monoclinic Cs2 P1 S1 Ti1 (space group P2/m), Ge-on-P substitution, 1 in 5; DFT-PBEsol; electronic density of states near the Fermi level (within about 0.4 eV): 0.655 states/eV per atom; spin polarization around the Fermi energy: 46.52 %; net magnetic moment of the simulation cell (spin only): 5.955 Bohr magnetons; max. atomic spin moment m_s: 0.901 Bohr magnetons
WMoSe4 (space group Pmma), sheet, 1 layer; DFT-r2SCAN; EA: 3.73 eV
orthorhombic Nb1 Si4 Y1 (space group Amm2), neutral antisite Si on the Nb sublattice, 30-atom cell, from the pure elements; PET-MAD-S 1.6 (machine-learned potential); defect formation enthalpy ΔH_f: 3.76 eV
TiNbC2 (space group P4/mmm), (110) surface, 11.0 Å film; DFT-r2SCAN; specific surface energy: 1.60 J/m²
hexagonal CsCdBr3 (10-10) surface, 13.7 Å film; TPSS; VBM depth below vacuum: 5.92 eV
beta-Si3N4, C-on-N substitution (site 1 of 2), 6.25% C; DFT-PBEsol; length of lattice vector a: 7.690 Å; cell parameter along the c axis: 2.905 Å; average bond length at the dopant site (3 nearest neighbors): 1.815 Å; volume change per atom: 1.447 %
tetragonal Al1 F4 Tl1 (space group I4/mcm), neutral Tl vacancy defect, 24-atom cell, from the pure elements; DFT-PBEsol; defect formation enthalpy ΔH_f: 2.85 eV
Mg3Bi (space group Pm-3m), (111) surface, 13.2 Å film; DFT-PBEsol (remark: doubtful); electronic density of states near the Fermi level (within about 0.2 eV): 0.359 states/eV per atom
Hf2GeSi3N8 (space group Cm); DFT-PBEsol; m_e*: 0.30 m_0
TiHfCN (space group P4/mmm), neutral Ti vacancy, under -1% of biaxial strain in the (001) plane (on the ordered crystal's own axes), 32-atom cell, from the pure elements; DFT-PBE (remark: doubtful: it includes the strain energy of another functional's geometry); defect formation enthalpy ΔH_f: 5.51 eV
vacancy-ordered double perovskite Rb2SnCl6; DFT-PBEsol; length of lattice vector a: 10.09 Å; vs observed: a = 10.14 Å (powder X-ray diffraction)
trigonal ordered Cs0.5Rb0.5Cl (space group P-3m1); DFT-PBEsol; length of lattice vector a: 4.612 Å; cell parameter along the c axis: 8.169 Å; crystallographic density D_x: 3.192 g cm⁻³; average nearest-neighbor distance: 3.324 Å; smallest interatomic separation: 3.291 Å
trigonal ordered AlP0.5As0.5 (11-20) surface (space group P3m1), 7.9 Å film; HSEsol; VBM depth below vacuum: 6.16 eV
B2 N1 P1, sheet; DFT-HSE06; VBM depth below vacuum: 5.61 eV
monoclinic C2 N3 Ti5 (space group C2/m), O-on-C substitution, 1 in 6; MACE-MPA-0 (machine-learned potential); substitution energy E_sub: -3.53 eV
rhombohedral Mg1 Pb1 Se1 Te1 (11-20) surface (space group R3m), 4.3 Å film; DFT-HSE06; VBM depth below vacuum: 5.71 eV
orthorhombic Cd2 Mg1 S2 Se2 Zn1 (space group Fmm2); PBE+U; average volume per atom: 25.5 Å^3/atom
hexagonal Cu1 Li1 S1 (11-20) surface (space group P6_3/mmc), 7.8 Å film; r²SCAN+D3(BJ); EA: 3.07 eV
hexagonal Ge2 La1 Ru3 (space group P6/mmm); DFT-r2SCAN; electronic density of states near the Fermi level (within about 0.4 eV): 0.843 states/eV per atom
monoclinic Cu2 Ni1 Pt1 (010) surface (space group C2/m), 5.3 Å film; DFT-PBEsol; calculated electronic band gap: 0.00 eV
TaN (space group P63/mmc); SCAN; electronic density of states near the Fermi level (within about 0.4 eV): 0.140 states/eV per atom
monoclinic ordered Sc0.6Al0.4N (space group C2/m); DFT-r2SCAN; smallest interatomic separation: 2.068 Å
Hf2CN (space group C2), S substituting for C (site 3 of 3), 1 in 9; DFT-PBE; electronic density of states near the Fermi level (within about 0.4 eV): 0.227 states/eV per atom
trigonal C1 Si3 (space group P3m1), neutral antisite C on the Si sublattice (next to 1 C), 36-atom cell; DFT-PBEsol; electronic density of states near the Fermi level (within about 0.4 eV): 0.216 states/eV per atom